Crystal, Space group, System, Theory, Remark, Result, measured
NiAs-type niobium monosulfide, -, NiAs-type input structure, RPA@r²SCAN, -, energy of formation -1.2 eV per atom, -
orthorhombic SrP₆, Fddd, external pressure of 4 GPa, HSE06 hybrid DFT, -, calculated band gap 0.0 eV, -
HfSn2S6, C2/m, -, MS1, -, calculated band gap 1.1 eV, -
Sn4PbSe5, I4/m, +1.2% uniaxial strain along [100], r2SCAN meta-GGA, -, lattice constant c 6.047 Å; density 6.396 g/cm³; mean distance to the nearest neighbour 2.996 Å; shortest distance from Sn to its first shell of neighbours 2.978 Å; longest distance from Sn to its first shell of neighbours 3.068 Å; mean transverse strain -0.238 %, -
trigonal Ca₂MnI₆, P-31m, external pressure of 0.5 GPa, DFT-LDA, -, largest spin moment on one atom 4.169 μB; magnetocrystalline anisotropy (positive for an easy axis) -0.011 meV/atom; magnetocrystalline anisotropy per volume (positive for an easy axis) -0.051 MJ/m³; orbital moment of the most magnetic element 0.042 μB, -
ZrSPo, Pnma, +2% uniaxial strain along [100], r²SCAN+D3(BJ), -, lattice constant a 6.760 Å; lattice constant b 3.846 Å; lattice constant c 13.26 Å; density 6.402 g/cm³; mean distance to the nearest neighbour 2.699 Å; shortest distance from Zr to its first shell of neighbours 2.540 Å, -
cubic LuAgCuAl, F-43m, -, PET-OMat-S (machine-learned potential), -, bulk modulus 93 GPa, -
Mg2Cr2O7, C2/m, spins 120° spiral, DFT (PBEsol), -, mean distance to the nearest neighbour 1.769 Å, -
CaSb2RuO6, R3, -4.5% uniaxial strain along [0001], r2SCAN meta-GGA, -, density of states within about 0.2 eV of the Fermi level 0.226 states/eV per atom; spin polarisation near the Fermi level -99.87 %; largest spin moment on one atom 1.406 μB, -
delafossite YCuO₂, R-3m, biaxially strained by +1.2% in the (10-10) plane, DFT-LDA, -, calculated band gap 2.6 eV, unstrained YCuO2 (phase not stated): optical gap = 3.5 eV
Rb2CaZn2S4, C2/m, -, TASK, doubtful, hole mass (harmonic mean over directions) 1.099 m_e, -
tetragonal Cs₂GeCl₃Br, I4mm, fixed Cs₂SnCl₃Br cell, r2SCAN meta-GGA, -, calculated smallest direct gap 2.108 eV, -
tetragonal CaCuSb₂, P4/nmm, -, r2SCAN meta-GGA, -, lattice constant a 4.360 Å; lattice constant c 10.13 Å; density 5.986 g/cm³; mean distance to the nearest neighbour 2.892 Å, -
trigonal Au₂Se, P-3m1, -, MACE-MPA-0 (machine-learned potential), -, shear modulus (Hill average) 19.93 GPa; Young's modulus (Hill average) 55.80 GPa; elastic constant C11 116.8 GPa; elastic constant C12 71.31 GPa; elastic constant C13 87.58 GPa; elastic constant C33 109.7 GPa, -
tetragonal Sc₂Pd₂Pb, P4/mbm, -, r2SCAN meta-GGA, doubtful, density of states within about 0.2 eV of the Fermi level 0.473 states/eV per atom, -
tetragonal CrPt₅, P4/mmm, -, DFT (PBEsol), -, energy of formation -0.1 eV per atom, -
trigonal Ga₈TeSe₄S₃, P3m1, biaxially strained by -0.8% in the (0001) plane, HSE06+D3, -, lattice constant a 3.702 Å; lattice constant c 32.70 Å; density 4.695 g/cm³; mean distance to the nearest neighbour 2.419 Å; shortest distance from Te to its first shell of neighbours 2.570 Å; longest distance from Te to its first shell of neighbours 2.570 Å, -
monoclinic NbHfPt₂S₈, C2/m, -, r²SCAN+rVV10, -, energy of formation -1.0 eV per atom, -
rhombohedral Sc₂FeCo₃, R-3m, -, r2SCAN meta-GGA, doubtful, shear modulus (Hill average) 42.12 GPa; Young's modulus (Hill average) 114.7 GPa; elastic constant C11 212.9 GPa; elastic constant C12 109.3 GPa; elastic constant C13 90.78 GPa; elastic constant C33 231.8 GPa, -
tetragonal Ta₄Mo₃, I4mm, -, DFT (PBEsol), -, energy of formation -0.1 eV per atom, -
tetragonal RbKSnCl₆, I-4, -, DFT-LDA, doubtful, hole mass (harmonic mean over directions) 2.074 m_e, -
W, Pm-3n, -, mBEEF, -, volume 16 Å³ per atom, volume = 16.42 Å³/atom (diffraction)
monoclinic Pb₂Si₃O₈, C2/m, -, MACE-MPA-0 (machine-learned potential), -, energy of formation -2.3 eV per atom, -
monoclinic Rb₃SiTe₃, C2/m, fixed K₃SiTe₃ cell, SevenNet-0 (machine-learned potential), -, bulk modulus 16 GPa, -
monoclinic Cu₂InAlO₄, P2/m, -, DFT-LDA, -, hole mass (harmonic mean over directions) 1.100 m_e, -
PICl6, P-421m, -, SevenNet-l3i5+D3(BJ) (machine-learned potential), -, energy of formation -0.7 eV per atom, -
Y6Ag4AlGa, C2/m, +2.4% biaxial strain in the (010) plane, DFT-LDA, -, density of states within about 0.4 eV of the Fermi level 0.893 states/eV per atom, -
trigonal CsKRhF₆, P3m1, -, r2SCAN meta-GGA, -, lattice constant a 6.002 Å; density 4.251 g/cm³; mean distance to the nearest neighbour 2.157 Å; shortest distance from Rh to its first shell of neighbours 1.923 Å; longest distance from Rh to its first shell of neighbours 1.932 Å, -
rhombohedral TiGaCl₆, R-3, -, SevenNet-0 (machine-learned potential), -, energy of formation -1.3 eV per atom, -
La2Ni2Ag, Cmmm, -, MACE-MPA-0 (machine-learned potential), -, bulk modulus 54 GPa, -
orthorhombic Hf₃TiFe₂, Amm2, -, PBEsol+SOC, -, net moment 0.1 μB per atom, -
tetragonal Co₂Fe₂PtNi₃, I4mm, -, PET-OMat-S (machine-learned potential), -, bulk modulus 179 GPa, -